r2SCAN meta-GGA gives ordered GeS0.5Se0.25Te0.25 (Pm) a directional harmonic mean hole mass ⟨1/m_h*⟩⁻¹ of 0.362 m₀. DFT (PBEsol) gives Sc2GeSiO7 (Cm) an ε_s of 11.6. HSEsol gives the (11-20) surface of Y2ScInN4 (R-3m) (5.0 Å film) a conduction band minimum below the vacuum level of 2.55 eV. WC gives a (001)-oriented B1 lead telluride surface (6.4-Å-thick slab) (remark: doubtful: the k-points may have missed a band edge, or a crossing of bands) a conduction band minimum below the vacuum level of 3.37 eV. As measured, PbTe (Fm-3m) has an electron affinity of 4.6 eV (photoemission). rev-vdW-DF2 predicts that CrTaSe4 (P-6m2) (remark: doubtful) has a cell length a of 3.336 Å and a c-axis lattice parameter of 12.73 Å. PBE+D4 predicts that a (10-10)-oriented Na2LiF3 surface (P-3m1) (8.2-Å-thick slab) has an IP of 6.80 eV. DFT (PBEsol) predicts that a neutral Cs vacancy (13-fold site) in Cs4Au6S5 (P31m) (30-atom cell) has a total spin magnetic moment of the cell of 1 μ_B and a largest local magnetic moment (spin contribution) of 0.113 μ_B. DFT (PBEsol) predicts that a neutral strontium self-interstitial in ordered Ba0.2Sr0.8 (R-3m) (35-atom supercell) has an electronic DOS in a window of about ±0.4 eV centered on the Fermi energy of 1.359 states/eV per atom. DFT (PBE) gives a (110)-oriented CsCl-type nickel monoaluminide surface (4.1-Å-thick slab) a work function φ of 4.75 eV. When it is measured, the work function is 4.8 eV (single crystal, (110) face). r2SCAN meta-GGA predicts that a neutral Si vacancy in beta-cristobalite SiO2 (I-42d) (24-atom cell) (remark: doubtful) has a largest local magnetic moment (spin contribution) of 0.741 μ_B. optB86b-vdW gives a (001)-oriented HfZr2N3 surface (Immm) (14.4-Å-thick slab) a calculated bandgap energy of 0.00 eV. DFT (PBE) gives a 2D slab of HfZrSnS6 (remark: doubtful: the cell and its end members may not have kept one structure) a ΔE_mix vs. isostructural 2D Hf2ZrS6 and 2D ZrSn2S6 of 20.88 meV atom⁻¹.